Simulation summary

Crystal  Space group  Case  Method  Remark  Computed band gap [eV]  experimental value
Zn2MgCdS3Se  Pm  -  HSEsol  -  2.71  -
PtLa₂Ba  R3̄m  -  r2SCAN+SOC  -  0.00  -
Al₂Zr₃O (001) surface  P4₁32  5.5 Å slab  optPBE-vdW  doubtful: the gap is so narrow that the bands may be crossed or inverted  0.04  -
Sc3NiAl3Si2  P-62m  (10-10) surface, 5.7 Å film  HISS  -  0.00  -
Zr₂Si  P6̄2m  -  LDA  -  0.00  Zr2Si (tetragonal, I4/mcm): band gap = 0 eV (metallic, no gap)
CdLiCsTe₂ (100) surface  I4̄m2  11.5 Å slab  N12-SX  -  2.21  -
TiCuGe (010) surface  Pnma  9.5 Å slab  PBEsol  -  0.00  -
CoRu₅Nb₄  C2/m  -  HSE06  -  0.00  -
NiPtO₂  -  (112̄0)-cut slab, around 7 Å in thickness, indices relative to the ordered structure's axes, outermost Ni exchanged for Hg  HSE06  -  0.00  -
Ni₄Pt₅ (110) surface  I4/mmm  17.0 Å slab  PBEsol  -  0.00  -
PdSrP  I4₁md  -  LDA  -  0.00  -
Zn₄Ba₃Ge₂ (110) surface  C2/m  8.2 Å slab  r2SCAN  -  0.00  -
HfZrN  P3m1  (11-20) surface, 14.5 Å film  r2SCAN  -  0.00  -
chalcopyrite ZnSiSb₂  -  -  MS1  -  0.83  -
CdCl₂  R3̄m  -  HSE06@PBE  -  4.77  band gap = 6.4 eV (single crystal, near-normal-incidence reflectance)
SrRu2O6  P-31m  (10-11) surface, 6.8 Å film  LDA  doubtful: the gap is so narrow that the bands may be crossed or inverted  0.07  bulk SrRu2O6 (P-31m): band gap = 0.4 eV (single crystal, 10 K, Ru L3 RIXS)
VNb₅ (010) surface  C2/m  13.6 Å slab  HSE12s  -  0.00  -
Ni₂Se₃  R3̄  -  LDA  -  0.00  -
CaSn2S5  Pmmn  sheet, 1 layer  HISS  -  2.89  -
PtCoZr₄ (101) surface  P4/mcc  6.2 Å slab  HSE03  -  0.00  -
Mo₃W₂V₃ (100) surface  Immm  7.7 Å slab  HSE06  -  0.00  -
monoclinic wolframite-type WCuO₄ (010) surface  -  11.0 Å slab  HSE06  not the ground state  2.80  bulk WCuO4 (triclinic, wolframite-related, P-1): band gap = 2.3 eV (300 K, optical absorption)
BiSnAuNi (112̄0) surface  P3m1  8.4 Å slab  HISS  -  0.00  -
NiPdCaP₂  I4̄m2  -  HSE06  -  0.00  -
Cu₅Ag (110) surface  P4/mmm  5.6 Å slab  HISS  -  0.00  -
In3Al2PAs4  Imm2  (100) surface, 6.2 Å film  HSE06  -  0.87  -
Mn2Sn3O8  C2/m  (110) surface, 10.5 Å film  HSE12s  -  2.67  -
SnAg₂Y₂ (100) surface  P4/mbm  3.8 Å slab  HSE06  -  0.00  -
L12 InPt₃  -  -  HSE06  -  0.00  band gap = 0 eV (Cu3Au type, a metal, no gap)
SnAu  -  (110) film, about 15 Å thick, with Bi for the outermost Sn  HSE06  -  0.00  -
LaCuS2  P3m1  (11-20) surface, 8.1 Å film  r2SCAN+rVV10  -  1.80  -
Pd6AgAl2  Fmmm  -  SCAN+rVV10  -  0.00  -